Calculated properties

Hg3Re2O8 (C2/m, no. 12), no spin / r2SCAN+rVV10 / atomic volume: 18.7 Å^3/atom
CsCl-type LaZn / PBE / atomic volume: 26.6 Å^3/atom [measured: volume = 26.37 Å³/atom (diffraction)]
Cs2Fe2Zn4As5 (I4/mmm, no. 139) / r2SCAN / atomic volume: 23.8 Å^3/atom
CsCaCl3 (R-3) / r2SCAN+rVV10 / atomic volume: 34.2 Å^3/atom
NiCoF6 (P2_1/c, no. 14) / r2SCAN+U / atomic volume: 11.3 Å^3/atom
TlMnO(OH)3 (P-1, no. 2) / r2SCAN+U+rVV10 / atomic volume: 11.1 Å^3/atom
LuPt2In (Imm2, no. 44) / r2SCAN / atomic volume: 18.6 Å^3/atom
RbTaF6 (P6_3mc, no. 186) / PBE / atomic volume: 33.6 Å^3/atom
LiInPb2 (P2/m) / r2SCAN / atomic volume: 26.8 Å^3/atom
Cs2NbVBr6 (P-3m1, no. 164) / r2SCAN+rVV10 / atomic volume: 31.0 Å^3/atom
V3Os (Fm-3m, no. 225) / r2SCAN / atomic volume: 13.2 Å^3/atom
ordered PBr0.5Cl3.5 (Cm, no. 8) / r2SCAN+rVV10 / atomic volume: 29.4 Å^3/atom